Q: What does MACE-MPA-0 (machine-learned potential) give for a phosphorus atom occupying a carbon lattice site (next to 2 Mo, 1 Ti and 3 Zr) in Zr₂TiMoC₄ (space group #2) (sublattice concentration 1/16)?
A: The substitution energy E_sub is 0.01 eV.

In the lab, undoped CuCNS (P63mc) shows a band gap of 3.6 eV.
Q: What does DFT (PBEsol) give for a beryllium atom occupying a copper lattice site in β-CuCNS (space group #186) (sublattice concentration 1/8)?
A: The theoretical largest gap near EF is 1.619 eV and the theoretical gap between the highest occupied and lowest unoccupied levels is 0.000 eV.

Q: What does BLYP give for the (010) surface plane of WSi₂C₃ (space group #44) (9.6 Å slab)?
A: The work function Φ is 4.97 eV.

Q: What does HSE06 hybrid DFT give for the (010) surface plane of ordered PbS₀.₈Te₀.₂ (space group #71) (12.1 Å slab)?
A: The theoretical minimum vertical band gap is 1.679 eV.